Compound  Space group  Case  Method  Remark  Result  experimental value
La3CuGeS7  P63  on the lattice of La3CuPbS7  HSE06  -  average electron effective mass 0.88 m₀  -
monoclinic ordered Hf$_{0.5}$Zr$_{0.5}$O$_{2}$  #6  -  LDA  -  cell volume per atom 10.9 Å³/atom  -
triclinic C$_{28}$H$_{24}$N$_{2}$O$_{4}$S$_{4}$  #2  at a pressure of 1 GPa  revPBE0  -  calculated bandgap energy 2.30 eV  -
Nb2MoO8  Cmm2  +2% biaxial strain in the (001) plane  HSE06  -  calculated minimum direct band gap 2.894 eV; mean in-plane stress σ$_{∥}$ (positive = tensile) 9.693 GPa  -
tetragonal Li$_{2}$BaSnO$_{4}$  #121  -  PBEsol+D3(BJ)  -  enthalpy of formation -2.30 eV atom⁻¹  -
tetragonal NiPtAuZn  #123  FM spin arrangement  AM05  -  magnetic moment per atom 0.07 μB per atom  -
rhombohedral Na$_{2}$InBiBr$_{6}$  #146  -  MACE-MPA-0 (machine-learned potential)  -  enthalpy of formation -1.23 eV atom⁻¹  -
monoclinic FePd$_{4}$Co$_{4}$  #12  -  PBEsol  without LO-TO splitting  highest phonon wavenumber at q = 0 (without LO–TO splitting) 256 1/cm  -
cubic TaS$_{2}$ (tantalum(IV) sulfide)  #205  -  r²SCAN+D3(BJ)  -  electronic DOS in a window of about ±0.4 eV centered on the Fermi energy 0.816 states/eV per atom; energy relative to the R-3m phase 404.9 meV/atom  -
tetragonal ordered HfIrCoIn$_{0.5}$Ga$_{0.5}$  #115  -  OFR2  -  electronic DOS in a window of about ±0.2 eV centered on the Fermi energy 0.617 states/eV per atom  -
orthorhombic NTe  #63  input structure: Cmcm, No. 63  LDA (VWN)  -  electronic DOS in a window of about ±0.4 eV centered on the Fermi energy 0.228 states/eV per atom  -
orthorhombic Hf$_{3}$NiO  #63  -  r2SCAN  -  B$_{0}$ 178 GPa  -
trigonal ordered Sn$_{0.5}$Ge$_{0.5}$Pb$_{2}$  #164  -  LAK  doubtful: it includes the strain energy of another functional's geometry  enthalpy of formation 0.16 eV atom⁻¹  -
tetragonal YHf$_{2}$Al$_{4}$  #139  biaxially strained by -1.6% in the (001) plane  HSE06  -  calculated bandgap energy 0.00 eV  -
ZrScGa4  P6/mmm  -  PBEsol  -  cell volume per atom 17.0 Å³/atom  -
PbFI  -  free-standing 2D crystal  HSE06  -  electron affinity (EA) 3.98 eV  -
SrTl2P2  P63/mmc  -  r2SCAN  -  cell volume per atom 27.9 Å³/atom  -
orthorhombic MoPt  #51  uniaxial strain ε = +1% along [100]  PBEsol  -  cell volume per atom 15.0 Å³/atom  -
orthorhombic NbCu$_{2}$CoAl$_{2}$  #51  uniaxial strain ε = -2% along [010]  PET-MAD-S 1.6 (machine-learned potential)  -  cell volume per atom 13.0 Å³/atom  -
tetragonal Si (silicon)  #136  -  r2SCAN  -  cell volume per atom 22.9 Å³/atom  Si (Fd-3m): volume 20.02 Å³/atom (diffraction)
tetragonal CSe$_{2}$ (carbon diselenide)  #136  at a pressure of 1 GPa  HSE06+D3  -  calculated bandgap energy 2.79 eV  -
orthorhombic SrCuSe$_{2}$  #63  -  N12  doubtful: it includes the strain energy of another functional's geometry  enthalpy of formation -0.91 eV atom⁻¹  -
tetragonal Pb$_{2}$VO$_{4}$  #139  -  MVS  -  magnetic moment per atom 0.14 μB per atom  -
Ga3Al2N3P2  Cm  -  PET-OMat-S (machine-learned potential)  -  θ$_{D}$ from the mean sound velocity 577.3 K  -
niobium trisulfide-I  #2  biaxially strained by +0.8% in the (001) plane  HSE06+D3  -  calculated minimum direct band gap 1.450 eV; strain energy E$_{s}$ 1.153 meV/atom; mean in-plane stress σ$_{∥}$ (positive = tensile) 1.392 GPa  unstrained NbS3 (type II, P21/m): band gap 0.38 eV (Peierls gap 2Δ of the charge-density-wave state)
rhombohedral RbAuF$_{6}$  #148  biaxially strained by -0.5% in the (0001) plane  r2SCAN  -  calculated bandgap energy 2.67 eV  -
orthorhombic MnCr$_{2}$B$_{4}$  #71  -  MACE-MPA-0 (machine-learned potential)  without LO-TO splitting  highest phonon wavenumber at q = 0 (without LO–TO splitting) 886 1/cm  -
cubic K$_{2}$TaAlO$_{6}$  #225  uniaxial strain ε = -1.5% along [001]  r²SCAN+SOC  -  cell volume per atom 11.8 Å³/atom  -
zinc blende magnesium selenide  -  -  PBEsol  -  harmonic average of the effective mass of holes over crystal directions 0.493 m₀  -
rhombohedral Cd$_{7}$STe$_{6}$  #160  biaxially strained by +0.5% in the (0001) plane  PBEsol  -  cell volume per atom 33.0 Å³/atom  -
BAl3PSb3  R3m  -  PET-OMAD-S (machine-learned potential)  -  enthalpy of formation 0.23 eV atom⁻¹  -
orthorhombic YInHf$_{2}$O$_{7}$  #74  -  SevenNet-l3i5 (machine-learned potential)  -  B$_{0}$ 166 GPa  -